First-principles data

According to PET-OMAD-S (machine-learned potential), trigonal GaNbTe2 (space group P-3m1) has a bulk modulus of 42 GPa.
According to r2SCAN meta-GGA, cubic TiSiO4 (space group F-43m) (on the lattice of GeSiO4) (remark: doubtful) has a hole mass (harmonic mean over directions) of 1.591 m_e.
According to MACE-MPA-0 (machine-learned potential), monoclinic BeHg2Zn2O5 (space group C2/m) has an energy of formation of -1.1 eV/atom.
At the SevenNet-0 (machine-learned potential) level, orthorhombic Co3Cu3Sn2 (space group Pmm2) (-1.2% uniaxial strain along [100]) shows an energy relative to the unstrained cell of 0.590 meV/atom and a uniaxial stress, positive in tension of -1.196 GPa.
At the DFT (PBEsol) level, orthorhombic Ti2N2O (space group Cmc21) (-3% biaxial strain in the (100) plane) shows a mean electron mass of 1.17 m_e.
At the DFT (PBE) level, CuRhO2 (space group I41/amd) shows a density of 7.584 g/cm³, a mean distance to the nearest neighbour of 2.088 Å, a lattice constant a of 5.862 Å, a lattice constant c of 10.12 Å and a mean distance from the Cu site to its 6 nearest neighbours of 2.376 Å.
According to DFT (PBE), tetragonal Pb3Ti2SnO9 (space group P4/mmm) (remark: doubtful: it includes the strain energy of another functional's geometry) has an energy of formation of -1.9 eV/atom.
At the DFT-LDA level, rhombohedral PbZnSeTe (space group R3m) shows an energy of formation of -0.3 eV/atom.
According to DFT (PBE), monoclinic Nb2CN (space group C2/m) (-1.5% biaxial strain in the (001) plane) has a lattice constant a of 9.818 Å, a lattice constant b of 4.368 Å, a lattice constant c of 6.408 Å, a density of 8.106 g/cm³, a mean distance to the nearest neighbour of 2.176 Å and a shortest distance from N to its first shell of neighbours of 2.184 Å.
According to DFT (PBE), trigonal MnSnNP (space group P3m1) (+1% uniaxial strain along [1-100]) has a density of states within about 0.2 eV of the Fermi level of 0.497 states/eV per atom, a mean Fermi velocity of 3.202 10⁵ m/s, a spin polarisation near the Fermi level of -21.38 % and a largest spin moment on one atom of 2.500 μB.
At the rev-vdW-DF2 level, trigonal SnGeS4 (space group P-3m1) (+3.38% shear strain between [11-20] and [0001]) (remark: doubtful) shows a mean electron mass of 0.38 m_e.
At the DFT (PBEsol) level, a sheet of Se3Br shows a work function of 5.3 eV.
According to DFT-LDA, a two-dimensional (2D) nanosheet of GeBiSbS4 (+1.6% biaxial strain in its plane) has a mean distance to the nearest neighbour of 2.654 Å, a height between the outermost atoms of 9.648 Å, a shortest distance from S to its first shell of neighbours of 2.495 Å and a longest distance from S to its first shell of neighbours of 2.982 Å.
At the DFT (PBEsol) level, famatinite (Cu3SbS4) (-0.75% biaxial strain in the (001) plane) shows a volume of 19 Å³/atom. In the lab, unstrained Cu3SbS4 (I-42m) shows a volume of 19.49 Å³/atom (diffraction).
At the DFT-LDA level, trigonal GaAlAsSb (space group P3m1) (+2% biaxial strain in the (0001) plane, other dimensions held) shows a mean distance to the nearest neighbour of 2.512 Å, a shortest distance from Ga to its first shell of neighbours of 2.459 Å and a longest distance from Ga to its first shell of neighbours of 2.601 Å.
According to optB88-vdW, α-quartz-type BPO4 has a volume of 9 Å³/atom. Experimentally, it has a volume of 9.48 Å³/atom (diffraction).
According to r2SCAN meta-GGA, hexagonal Co2PBr (space group P-6m2) (-0.5% biaxial strain in the (0001) plane) (remark: doubtful) has a density of states within about 0.2 eV of the Fermi level of 0.332 states/eV per atom.
According to DFT (PBEsol), tetragonal KLaTi2O6 (space group P4/mmm) (+2.4% biaxial strain in the (001) plane) (remark: without LO-TO splitting) has a top optical phonon of 767 cm-1.
According to DFT (PBEsol), rhombohedral Al2CS (space group R3m) (-2.4% biaxial strain in the (0001) plane) has a volume of 15 Å³/atom.
At the DFT-LDA level, hexagonal VMoS2Se2 (space group P-6m2) shows a density of states within about 0.2 eV of the Fermi level of 0.463 states/eV per atom, a spin polarisation near the Fermi level of -3.48 % and a largest spin moment on one atom of 0.377 μB.
According to DFT (PBE), Ho6Fe16Pd7 (space group Fm-3m) has a volume of 16 Å³/atom.
According to DFT (PBEsol), monoclinic RuCo2NiSi8 (space group Cm) (+6.75% shear strain between [001] and [010]) has a density of states within about 0.4 eV of the Fermi level of 0.352 states/eV per atom and a shear stress of 4.387 GPa.
At the HSEsol level, tetragonal TaTe4 (space group P4/mcc) shows a calculated band gap of 0.0 eV. Measurements on it find a band gap of 0 eV (metallic, no gap).
According to SevenNet-0 (machine-learned potential), orthorhombic Hf3TiO8 (space group Amm2) has a volume of 11 Å³/atom.